{"compound": "ScMg3B8", "space_group": "P6/mmm, hexagonal", "method": "DFT-r2SCAN", "volume [Å3/atom]": 9.7}
{"compound": "V2MoRu", "space_group": "Fm-3m, cubic", "method": "DFT-r2SCAN", "volume [Å3/atom]": 13.8}
{"compound": "HfZr2N4", "space_group": "R-3m, rhombohedral", "method": "DFT-r2SCAN", "volume [Å3/atom]": 12.2}
{"compound": "BeGa2O4", "space_group": "R-3, rhombohedral", "method": "DFT-r2SCAN", "volume [Å3/atom]": 11.1}
{"compound": "Ca2PbS3", "space_group": "P-3m1, trigonal", "method": "r2SCAN+rVV10", "volume [Å3/atom]": 24.0}
{"compound": "Y2ZnGaSiAsO2", "space_group": "R3m, rhombohedral", "method": "r2SCAN+rVV10", "volume [Å3/atom]": 17.3}
{"compound": "Sc2Si2O7", "space_group": "P4_32_12, tetragonal", "method": "r2SCAN+rVV10", "volume [Å3/atom]": 10.6, "experiment": "Sc2Si2O7 (C2/m): volume 11.47 Å³/atom (diffraction)"}
{"compound": "Hf7Te2S", "space_group": "R-3m, rhombohedral", "method": "DFT-r2SCAN", "volume [Å3/atom]": 22.1}
{"compound": "Re3B", "space_group": "R-3c, rhombohedral", "method": "DFT-r2SCAN", "volume [Å3/atom]": 12.8, "experiment": "Re3B (Cmcm): volume 12.21 Å³/atom (diffraction)"}
{"compound": "Zr5Ta2Nb5O5N15", "space_group": "Cm, monoclinic", "method": "DFT-r2SCAN", "volume [Å3/atom]": 13.4}
{"compound": "Cs3InAs2", "space_group": "P2_1/c, monoclinic", "method": "r2SCAN+rVV10", "volume [Å3/atom]": 41.0}
{"compound": "UCoC2", "space_group": "P4/nmm, tetragonal", "method": "DFT-r2SCAN", "volume [Å3/atom]": 11.0}
{"compound": "BaAgCuSiTe4", "space_group": "P31", "method": "DFT-r2SCAN", "volume [Å3/atom]": 31.9}
{"compound": "Li3NbO4", "space_group": "I-42m, tetragonal", "method": "r2SCAN+U", "volume [Å3/atom]": 11.3, "experiment": "Li3NbO4 (C2/m): volume 9.48 Å³/atom (300 K, diffraction)"}
{"compound": "CoAl5(BO3)6", "space_group": "P-1, triclinic", "method": "DFT-r2SCAN", "volume [Å3/atom]": 7.9}
{"compound": "Hf2O3Se", "space_group": "P21", "method": "r2SCAN+rVV10", "volume [Å3/atom]": 14.7}
{"compound": "LiBe4", "space_group": "I4/m", "method": "DFT-r2SCAN", "volume [Å3/atom]": 9.3}
{"compound": "NF3", "space_group": "P2_13, cubic", "method": "r2SCAN+rVV10", "volume [Å3/atom]": 13.9}
{"compound": "BaGa2SnO6", "space_group": "C2/m, monoclinic", "method": "DFT-HSE06", "volume [Å3/atom]": 14.9}
{"compound": "La4Pt3", "space_group": "R-3c", "method": "DFT-r2SCAN", "volume [Å3/atom]": 27.9}
{"compound": "Sc4BC4", "space_group": "I4/mmm, tetragonal", "method": "DFT-r2SCAN", "volume [Å3/atom]": 12.5}
{"compound": "PtSnSe", "space_group": "R3, rhombohedral", "method": "r2SCAN+rVV10", "volume [Å3/atom]": 20.8}
{"compound": "Ge3W4S11", "space_group": "P-3", "method": "r2SCAN+rVV10", "volume [Å3/atom]": 19.8}
{"compound": "Ag2ZnTiTe4", "space_group": "I-42m, tetragonal", "method": "DFT-r2SCAN", "volume [Å3/atom]": 30.8}